DFT results

orthorhombic InMn<sub>2</sub>B<sub>2</sub> [Cmmm]
functional: r²SCAN
DOS within ~0.2 eV of E<sub>F</sub>: 0.468 states/eV per atom

KNaNb2O6 [R3m]
functional: r2SCAN+D3(BJ)-ATM
remark: without LO-TO splitting
highest phonon wavenumber at q = 0 (without LO–TO splitting): 931 1/cm

monoclinic WCa<sub>2</sub>O<sub>5</sub> [C2]
functional: r²SCAN
formation energy: -2.93 eV per atom

orthorhombic Ga<sub>3</sub>AsS<sub>2</sub> [Immm]
functional: r²SCAN
remark: without LO-TO splitting
highest phonon wavenumber at q = 0 (without LO–TO splitting): 239 1/cm

hexagonal Au<sub>3</sub>Ru [P-6m2]
functional: SevenNet-0 (machine-learned potential)
cell volume per atom: 16.6 Å3/atom

2-MnP4 [P-1], +2% biaxial strain in the (010) plane
functional: r²SCAN
cell volume per atom: 15.0 Å3/atom
measured: unstrained MnP4 (P-1): volume 14.61 Å³/atom (diffraction)

hexagonal V<sub>2</sub>RuTa<sub>3</sub>N<sub>6</sub> [P-6]
functional: r²SCAN
formation energy: -0.82 eV per atom

orthorhombic MgSiO<sub>3</sub> [Ibam]
functional: WC
remark: doubtful: it includes the strain energy of another functional's geometry
formation energy: -2.80 eV per atom
measured: MgSiO3 (enstatite, Pbca): formation enthalpy -1545 kJ/mol, or -3.2019 eV/atom (298 K)

wurtz-stannite Cu<sub>2</sub>MgSiS<sub>4</sub>
functional: r²SCAN
longest S bond length in the first coordination shell: 2.471 Å

Mg3Al3Sb3SO2 [Cm], on the lattice of Cd3Al3Sb3SO2
functional: r²SCAN
remark: without LO-TO splitting
highest phonon wavenumber at q = 0 (without LO–TO splitting): 668 1/cm

WPt2Cu [P4/mmm]
functional: HISS+SOC
bulk modulus K: 248 GPa

AgScGeO₄ [I4̄], in the unit cell of AgAlGeO₄
functional: PBEsol
remark: without LO-TO splitting
highest phonon wavenumber at q = 0 (without LO–TO splitting): 812 1/cm